Computed values

With WC, we obtain for SiGe (P-3m1) (-3% uniaxial strain along [0001]) a calculated smallest direct gap of 0.240 eV. Calculations on Zn7S4Se3 (R3m) (R3m order with 14% unlike pairs) with mBJ yield a calculated smallest direct gap of 2.782 eV. Experiment gives TaN (P63/mmc) a volume of 9.89 Å³/atom (diffraction). With PET-MAD-S 1.6 (machine-learned potential), we obtain for TaN (P63/mmc) a volume of 10.6 Å³ per atom. With PBEsol, we obtain for a sheet of In2GaBi3S9 (remark: doubtful) a mean distance to the nearest neighbour of 2.601 Å. Calculations on vacancy-ordered double perovskite K2SnBr6 (Fm-3m) (-1.5% biaxial strain in the (110) plane, other dimensions held) with PBE yield an energy relative to the unstrained cell of 1.301 meV/atom and a mean in-plane stress, positive in tension of -0.414 GPa. With PBE+U, we obtain for AgVO2 (P41212) an energy of formation of -1.53 eV per atom. Experimentally, InAs (F-43m) has a shear modulus of 28 GPa and a Young's modulus of 76 GPa (polycrystal). With PET-OMat-S (machine-learned potential), we obtain for B1 InAs a shear modulus (Hill average) of 17.97 GPa, a Young's modulus (Hill average) of 49.30 GPa and an energy relative to the wurtzite structure of 197.1 meV/atom. Calculations on La2Pd2Pb (P4/mbm) with rSCAN yield a density of states within about 0.2 eV of the Fermi level of 0.594 states/eV per atom. Calculations on Ag2NiSn (Pm) with LDA (remark: doubtful: it includes the strain energy of another functional's geometry) yield an energy of formation of 0.02 eV per atom. Calculations on MoSnS4 (P2/m) with vdW-DF yield a density of states within about 0.2 eV of the Fermi level of 0.363 states/eV per atom. Calculations on Bi5Sb3S12 (Pm) (on the lattice of Bi5Sb3Se12) with PBE yield a calculated band gap of 1.22 eV. With LDA, we obtain for B2NP (C2/m) a hole mass (harmonic mean over directions) of 0.524 m_e. In experiments on NaBO2 (hexagonal, R-3c), the density is 2.464 g/cm³. Calculations on NaBO2 (Amm2) with PBE yield a density of 2.372 g/cm³, a mean distance to the nearest neighbour of 1.606 Å, a lattice constant a of 2.542 Å, a lattice constant b of 3.434 Å, a lattice constant c of 10.55 Å and a mean distance from the O site to its first shell of neighbours of 1.425 Å. With PBE, we obtain for zinc-blende InP (F-43m) (-0.5% uniaxial strain along [110]) an energy relative to the unstrained cell of 0.172 meV/atom and a uniaxial stress, positive in tension of -0.417 GPa. Calculations on InGaSe2 (R3m) (+4.5% uniaxial strain along [1-100]) with PBEsol+D3(BJ) yield an energy relative to the unstrained cell of 10.31 meV/atom and a uniaxial stress, positive in tension of 2.969 GPa. With PBE, we obtain for V4Ru3Cu9 (P-6m2) an energy of formation of 0.07 eV per atom.